Simulation summary

| Formula | Symmetry | System | Functional | Remark | Result | experimental value |
|---|---|---|---|---|---|---|
| Ca$_2$ZrPbO$_6$ | Fm$\bar{3}$m, #225 | - | optB88-vdW | - | CBM effective mass 0.38 m₀ | - |
| ZrCl$_3$ | P6$_3$/mcm, #193 | - | LDA (VWN) | doubtful: the k-points may have missed a band edge, or a crossing of bands | electronic DOS in a window of about ±0.2 eV centered on the Fermi energy 0.357 states/eV per atom | - |
| SiO$_2$ | P6$_2$22, #180 | (0001) biaxial strain, ε = -2% | DFT (PBEsol) | - | average volume per atom 13.6 Å³ per atom | unstrained SiO2 (P6222): volume 13.23 Å³/atom (diffraction) |
| HfCoP | Pnma, #62 | - | DFT-LDA | - | computed band gap 0.00 eV | - |
| Ba$_3$WO$_6$ | Fm$\bar{3}$m, #225 | - | DFT (PBEsol) | doubtful | hole effective mass (harmonic mean over directions) 1.054 m₀ | - |
| Y$_2$NF$_2$Br | P$\bar{6}$m2, #187 | - | HSE06@PBE | - | computed band gap 4.08 eV | - |
| Nb$_2$VRe | P2/m, #10 | +1% strain applied along the [010] axis | PET-OMat-S (machine-learned potential) | - | average volume per atom 16.2 Å³ per atom | - |
| CdHg3Cl8 | P-42m | - | PBE+D3(BJ) | - | average volume per atom 27.9 Å³ per atom | - |